Calculated properties

| crystal | symmetry | system | experimental value | method | volume per atom [Å³/atom] |
|---|---|---|---|---|---|
| Rh$_3$Pd$_3$Zn$_3$InGa$_2$ | Cmm2 | - | - | DFT (PBEsol) | 14.1 |
| PdCu$_4$In | Cmmm | - | - | r2SCAN meta-GGA | 13.7 |
| HfFe$_5$ | F-43m | uniaxially strained by +1.2% along [110] | - | DFT (PBEsol) | 12.6 |
| MgCd$_4$Hg$_3$S$_8$ | P3m1 | - | - | DFT (PBEsol) | 24.7 |
| SnSi$_5$C$_4$Ge$_2$ | P3m1 | - | - | r2SCAN-L | 14.4 |
| LiI | P-3m1 | - | LiI (Fm-3m): volume 27.00 Å³/atom (diffraction) | HSE06+D3 | 32.6 |
| Fe2P-type Pt$_2$Ge | - | - | - | DFT-LDA | 15.0 |
| SrCu$_2$Sn$_2$ | C2/m | - | - | r2SCAN meta-GGA | 22.4 |
| CuIn | P6$_3$/mmc | uniaxially strained by +3% along [1-100] | - | rMS-RPBEl | 18.8 |
| Y$_2$CoPtC | P4/mmm | - | - | r2SCAN meta-GGA | 17.5 |
| cubic CsPbF$_3$ | Pm-3m | - | volume 22.12 Å³/atom (diffraction) | MS-PBEl | 23.7 |
| zinc-blende CdTe | F-43m | +2% uniaxial strain along [001] | unstrained CdTe (F-43m): volume 34.01 Å³/atom (diffraction) | MS2 | 34.4 |
| GaAsO4 | C2221 | - | GaAsO4 (P3121): volume 13.63 Å³/atom (293 K, diffraction) | DFT-LDA | 13.8 |
| Au$_2$AgIn | P4/mmm | - | - | HSE06 hybrid DFT | 18.5 |
| BaPd$_2$Zn | R-3m | - | - | r2SCAN meta-GGA | 23.4 |
| ZrNiCuSi2 | I-4m2 | -1.2% uniaxial strain along [100] | - | SevenNet-l3i5 (machine-learned potential) | 14.1 |